Simulation summary

[r2SCAN meta-GGA] PtCu6Ga (P-6m2): mass per unit volume = 10.82 g/cm3, average nearest-neighbour interatomic distance = 2.566 angstrom, length of lattice vector a = 5.191 angstrom, unit cell dimension c = 4.251 angstrom, average Ga-site bond length (12 nearest neighbors) = 2.602 angstrom
[DD-RSH-CAM+SOC] RuN3O3Cl (P6_3mc): theoretical energy band gap = 3.94 eV
[HSE06 hybrid DFT] ordered InSb0.5As0.5 (P-6m2), at 4 GPa: theoretical energy band gap = 0.00 eV; vs measured: InSb0.5As0.5 (alloy, zinc blende, F-43m): band gap = 0.11 eV (film, 5 K, magneto-infrared transmission)
[r2SCAN meta-GGA] InGa7Se5S3 (P3m1), -4.5% biaxial strain in the (0001) plane: theoretical energy band gap = 2.02 eV
[r2SCAN meta-GGA] Cu4NiSi2S7 (C2), at 3 GPa: volume = 16.8 A^3/atom; vs measured: Cu4NiSi2S7 (C2) at ambient pressure: volume = 17.69 Å³/atom (diffraction)
[HSE06 hybrid DFT] ordered Rb2Zr0.5Ti0.5As2 (I222): formation energy from the elements = -0.77 eV/atom
[r2SCAN meta-GGA] ordered Mg0.5Hg0.5SnAs2 (I-4): volume = 28.0 A^3/atom
[MACE-MPA-0 (machine-learned potential)] CuNi5Al2 (I4/mmm): formation energy from the elements = -0.41 eV/atom